Calculated properties

DFT (LDA) run on ordered MoSe1.5Te0.5 in Pmm2, #25, (010) in-plane biaxial strain of -0.75% finished: calculated minimum direct energy gap = 0.772 eV; vs lab value: MoSe1.5Te0.5 (alloy, P63/mmc): optical gap 1.42 eV (1 layer, photoluminescence peak)